formula; space group; case; measured; theory; remark; volume [Å3/atom]
cubic PdAuIn2; Fm-3m, cubic; -; -; SCAN; -; 18.3
tetragonal Hg2STe; P-4m2, tetragonal; +3% isotropic strain within the (001) plane; -; DFT-LDA; -; 29.3
Ag4Sn2Se3STe2; P1; -; -; DFT (PBEsol); -; 28.0
tetragonal ScNaTe2; P-42_1m, tetragonal; -; -; AM05; -; 28.3
monoclinic PbNb2O6 (lead metaniobate); C2/m, monoclinic; +3% isotropic strain within the (001) plane; unstrained PbNb2O6 (R3m): volume 13.62 Å³/atom (diffraction); r2SCAN+rVV10; -; 15.1
monoclinic InSe (indium monoselenide); C2/m, monoclinic; -; -; rVV10; doubtful: it relaxed to a cell whose proportions differ from the given one's by over 8%; 28.0
CsLuRuH6; F-43m; -; -; r2SCAN meta-GGA; -; 12.5
tetragonal BaAuGa2Si; I4mm, tetragonal; -; -; HSE06 hybrid DFT; -; 22.0
orthorhombic YRhPtPd; Pmmm, orthorhombic; -; -; MACE-MPA-0 (machine-learned potential); -; 17.6
trigonal Zn2CdS2Se; P3m1, trigonal; -; -; DFT (PBEsol); -; 17.9
EuSb2O4I; P4/mmm; -; -; MACE-MPA-0 (machine-learned potential); -; 18.2
tetragonal Cu2CaGeSe4; I-42m, tetragonal; -; -; B3PW91; -; 24.6
scheelite-type yttrium orthovanadate; I4_1/a, tetragonal; -; YVO4 (I41/amd): volume 13.28 Å³/atom (diffraction); optB86b-vdW; -; 11.8
rhombohedral CdZn3Se3Te; R3m, rhombohedral; -; -; vdW-DF2; -; 29.2
tetragonal Hf2Si (dihafnium silicide); I4/mcm, tetragonal; -1.2% isotropic strain within the (001) plane; -; DFT-LDA; -; 17.5
Ta2ZrWC2; P3m1; -; -; DFT (PBEsol); -; 13.9
tetragonal WNbMoAl; P4mm, tetragonal; -; -; r2SCAN meta-GGA; -; 16.2
Zn2SSe; P63mc; -; -; DFT (PBEsol); -; 20.7
trigonal RbIrTe2; P-3m1, trigonal; -; -; DFT (PBEsol); -; 28.9
orthorhombic SrCaIr4Ge4; Cmmm, orthorhombic; -; -; r2SCAN meta-GGA; -; 18.4
zinc-blende magnesium selenide; F-43m, cubic; -; -; PET-MAD-S 1.6+D3(BJ) (machine-learned potential); -; 25.9
rhombohedral CuAlSn2O6; R3, rhombohedral; -; -; BLYP; -; 11.7
tetragonal CaLa2Zn3; P4/mmm, tetragonal; -; -; DFT (PBEsol); -; 24.7
monoclinic Na2CaHfTe4; P2/m, monoclinic; -; -; optB88-vdW; -; 30.6
ZrSn2S3Se3; P3m1; -; -; rVV10; -; 24.9
rock-salt hafnium monocarbide; -; +3% isotropic strain within the (111) plane; -; HSE06 hybrid DFT; -; 13.1
NiAs-type titanium arsenide; -; -; -; r2SCAN meta-GGA; -; 17.6
tetragonal LaCuAuGe2; I-4m2, tetragonal; -; -; DFT (PBEsol); -; 19.0
rhombohedral InAl3NSb3; R3m, rhombohedral; -; -; SevenNet-0 (machine-learned potential); -; 26.2
tetragonal K4OBr2; I4/mmm, tetragonal; -; volume 31.25 Å³/atom (diffraction); PET-MAD-S 1.6 (machine-learned potential); -; 31.4
La2PdGa; Amm2; -; -; r2SCAN meta-GGA; -; 26.8
monoclinic Ga3AlN3Sb; Cm, monoclinic; -2.4% isotropic strain within the (001) plane; -; HSE06 hybrid DFT; -; 14.2